| Compound | Space group | System | measured | Theory | Remark | Result |
|---|---|---|---|---|---|---|
| As$_2$Se$_3$ | R-3m | - | As2Se3 (P21/c): volume 25.62 Å³/atom (diffraction) | PET-OMAD-S+D3(BJ) (machine-learned potential) | - | volume 21 A^3/atom |
| rutile VO$_2$ | P4$_2$/mnm | - | - | vdW-DF-cx | - | net magnetization 0.3 Bohr magnetons per atom |
| Y$_2$AlSi$_2$(100) | Immm | 6.1 Å film | - | GGA-PBEsol | - | vacuum work function 3.7 eV |
| TiCoSi4 | Amm2 | - | - | DFT-LDA | - | average DOS within approximately ±0.2 eV of the Fermi level 0.562 states/eV per atom |
| GaAl$_4$Sb$_5$(100) | Imm2 | 8.7 Å film | - | rev-vdW-DF2 | - | ionisation energy 4.9 eV |
| AuSn | - | (10-10) surface slab, about 8 Å thick, with Pd for the outermost Sn | - | GGA-PBEsol | - | average DOS within approximately ±0.2 eV of the Fermi level 0.419 states/eV per atom |
| wurtzite SiGe(10-10) | - | 13.6 Å film, hydrogen-capped | - | HSE06@PBE | doubtful: the k-mesh, or the interpolation on it, may be too coarse | E$_{vac}$ − E$_{CBM}$ 3.3 eV |
| tolbachite (CuCl2) | C2/m | sheet, 1 layer | - | r²SCAN+D3(BJ) | - | cleaving energy 0.2 J/m2 |
| Li$_2$ScBiS$_4$ | C2/m | - | - | MACE-MPA-0 (machine-learned potential) | - | lowest zone-centre optic mode frequency (negative when imaginary) 65.61 cm^-1 |
| HfTiS$_4$(010) | Pc | 18.6 Å film | - | r²SCAN | - | average nearest-neighbor distance 2.406 angstrom; distance between the top and bottom atomic planes of the slab 18.27 angstrom; minimum nearest-neighbour distance 2.294 angstrom |
| WMoGe2Si2 | Amm2 | (010) surface, 4.6 Å film | - | GGA-PBE | - | vacuum work function 4.4 eV |
| TaWN$_2$(11-20) | P-6m2 | 4.3 Å film | - | PET-OMAD-S (machine-learned potential) | - | E$_{surf}$ 2.6 J/m2 |
| Ca2Pb3Sb3 | P-4m2 | - | - | PET-OMat-S (machine-learned potential) | - | volume 29 A^3/atom |
| Ge$_9$Si | Cm | neutral point defect Vac$_{Ge}$ (site 4 of 9), 30-atom cell | - | DFT-LDA | doubtful | net spin magnetic moment per cell 0.107 μ_B; max. atomic spin moment m$_s$ 0.022 μ_B |
| L12 LaPd$_3$(111) | - | 4.8 Å film | - | optB88-vdW | - | vacuum work function 3.6 eV |
| RbZn$_4$As$_3$ | P4/mmm | point defect Sr$_{Rb}$, 1 in 4 | - | SevenNet-l3i5 (machine-learned potential) | - | ΔE$_{sub}$ -0.9 eV |
| C40 TaGe$_2$(0001) | - | 11.4 Å film | - | GGA-PBE | - | average nearest-neighbor distance 2.617 angstrom; distance between the top and bottom atomic planes of the slab 9.522 angstrom; minimum nearest-neighbour distance 2.566 angstrom |
| rocksalt NbC(001) | Fm-3m | 9.0 Å film | - | GGA-PBE | - | average nearest-neighbor distance 2.141 angstrom; distance between the top and bottom atomic planes of the slab 6.783 angstrom; minimum nearest-neighbour distance 2.046 angstrom |
| LaMnRuSi2 | I-4m2 | (100) surface, 4.1 Å film | - | GGA-PBEsol | - | E$_{surf}$ 2.0 J/m2 |
| t-ZrO$_2$(100) | - | 9.0 Å film | ZrO2 (phase not stated): electron affinity 2.07 eV | HSE06@PBE | - | E$_{vac}$ − E$_{CBM}$ 1.4 eV |
| Al$_2$In$_2$BP$_5$(010) | Cm | 7.7 Å film | - | GGA-PBE | - | E$_{surf}$ 0.6 J/m2 |
| Sc$_5$In$_3$N$_8$ | Cmm2 | - | - | GGA-PBEsol | - | volume 12 A^3/atom |
| HfTiN$_2$(10-10) | P-3m1 | 7.9 Å film | - | DFT-LDA | doubtful: it includes the strain energy of another functional's geometry | E$_{surf}$ 2.1 J/m2 |
| beta-Ge$_3$N$_4$ | P6$_3$/m | neutral point defect Vac$_{N}$ (site 2 of 2), 28-atom cell | - | HSE | doubtful | net spin magnetic moment per cell 0.250 μ_B; max. atomic spin moment m$_s$ 0.036 μ_B |